Calculated properties

Rb4Pd3Ni3S8 [C2] (+2% biaxial strain in the (001) plane, other dimensions held) was studied in r²SCAN, where its theoretical smallest valence-to-conduction band gap at the same k-point equals 1.235 eV.
Mg6SSe5 [Cm] was studied in PBE, where its theoretical smallest valence-to-conduction band gap at the same k-point equals 2.651 eV.
ε-InSe [P-6m2] (-0.8% biaxial strain in the (0001) plane) was studied in r²SCAN, where its theoretical smallest valence-to-conduction band gap at the same k-point equals 0.848 eV. In the lab, unstrained InSe (P-6m2) shows a band gap of 1.31 eV (4 K, near-band-edge photoluminescence peak).
Ba3SrO2I4 [Cm] (-2.4% uniaxial strain along [010]) was studied in HSE06@PBE, where its theoretical smallest valence-to-conduction band gap at the same k-point equals 4.462 eV.
Within GLLB-SC, willemite-II Si3N4 [I-43d] is found to have a theoretical smallest valence-to-conduction band gap at the same k-point of 7.090 eV. Experimentally, Si3N4 (γ, spinel, Fd-3m) has a band gap of 5.05 eV.
Al2SiO5 [C2/c] was studied in HSE06@PBE, where its theoretical smallest valence-to-conduction band gap at the same k-point equals 7.791 eV. Experimentally, Al2SiO5 (Pnma) has a band gap of 9.1 eV (single crystal, XPS valence edge plus core-level electron energy loss onset).
Within HSE06@PBE, an atomically thin sheet of tungsten molybdenum telluride WMoTe4 is found to have a theoretical smallest valence-to-conduction band gap at the same k-point of 1.599 eV.
trigonal indium gallium aluminum nitride In2Ga3AlN6 [P3m1] was studied in r2SCANh, where its theoretical smallest valence-to-conduction band gap at the same k-point equals 1.475 eV.